Simulation summary

Fe2 V3 W1 in P4/mmm | MACE-MPA-0 (machine-learned potential) | lowest q = 0 optical phonon frequency ν_opt (minus sign if imaginary): 104.3 cm-1
Mg5 Pb1 S1 Se5 in R3 | r2SCAN meta-GGA | hole effective mass (harmonic mean over directions): 1.384 mₑ
Cl in I4/mmm | rev-vdW-DF2 | volume: 22.5 Å^3/atom; vs experiment: Cl (Cmce): volume = 28.35 Å³/atom (100 K, diffraction)
SnGeTe2 in P4/mmm | r2SCAN meta-GGA | Voigt–Reuss–Hill shear modulus: 35.24 GPa | Young's modulus (Voigt–Reuss–Hill average): 84.68 GPa | C11: 90.14 GPa | C12: 51.45 GPa | C13: 0.21 GPa | C33: 141.6 GPa
Ba3 Se6 Ta1 in C2/m | DFT (PBEsol) | formation energy: -1.35 eV atom⁻¹
Al3 Co1 Mn2 in P4/mmm, biaxially strained by -1.5% in the (001) plane | DFT (PBEsol) | out-of-plane strain normal to (001): 2.018 %
Ba1 O8 P2 Se1 in C2/m | DFT (PBEsol) (remark: doubtful) | hole effective mass (harmonic mean over directions): 2.522 mₑ
Cu2 Ge1 Pb1 S2 Se2 in C2, fixed Cu₂CdGeS₂Se₂ cell | DFT (PBEsol) | theoretical direct band gap: 1.028 eV